Task: estimate the DFT (r2SCAN) result for ordered Al0.5In0.5GaO3 [R3, no. 146].
Answer: vt (polycrystal) 3.942 km s⁻¹ and Debye temperature derived from elastic moduli 607.4 K

Task: estimate the HSE06@PBE result for ilmenite-type lithium tantalate [R-3, no. 148].
Answer: computed band gap Eg 6.26 eV
In experiments on LiTaO3 (R3c), the optical gap is 4.64 eV (single crystal, optical absorption).